Simulation summary

As measured, InGaO3 (β-Ga2O3 type, C2/m) has a band gap of 3.3 eV (approximate). Calculations on hexagonal InGaO3 in P6_3/mmc with HSE06@PBE yield a theoretical band gap of 2.8 eV. Calculations on trigonal Sn2GePb(11-20) in P3m1 (t_film = 6.9 Å) with DFT (PBE) yield a theoretical band gap of 0.0 eV. Calculations on the (110) surface of L10 FePt in P4/mmm (5.7 Å film) with LDA (VWN) yield a theoretical band gap of 0.0 eV. Calculations on rhombohedral ordered Sc0.5In0.5N in R-3m with PBE0 yield a theoretical band gap of 3.9 eV. With HSE06@PBE, we obtain for orthorhombic InAl2Sb3(010) in Imm2 (t_film = 20.2 Å) a theoretical band gap of 1.2 eV. Calculations on monoclinic Pb3ZrHfSnO9 in Pm with SCAN yield a theoretical band gap of 3.1 eV. In experiments on bulk MgTe (β, wurtzite, P63mc), the band gap is 3.49 eV (direct). With HSE06@PBE, we obtain for wurtzite MgTe(10-10) (t_film = 4.0 Å) a theoretical band gap of 3.7 eV. In experiments on bulk Ge0.8Si0.2 (diamond, random alloy, Fd-3m), the band gap is 0.85 eV (300 K). Calculations on the (100) surface of Ge4Si in C2/m (17.2 Å film, hydrogen-capped) with DFT (PBEsol) yield a theoretical band gap of 0.6 eV. With PBE+D3, we obtain for orthorhombic ordered Ge0.5Si0.5O2(110) in C222_1 (t_film = 10.2 Å) (remark: doubtful: a label or description may not fit the structure that was computed) a theoretical band gap of 3.8 eV. With HSE06+D3(BJ), we obtain for trigonal ordered In0.5Ga0.5P0.5Sb0.5(11-20) in P3m1 (t_film = 8.4 Å) a theoretical band gap of 1.7 eV. Experimentally, bulk TlGaTe2 (I4/mcm) has a band gap of 1.2 eV (indirect). With HSE06@PBE, we obtain for tetragonal TlGaTe2(101) in I4/mcm (t_film = 7.9 Å) a theoretical band gap of 1.3 eV. Calculations on trigonal BiLuO3 in P3m1 with SCAN yield a theoretical band gap of 2.2 eV.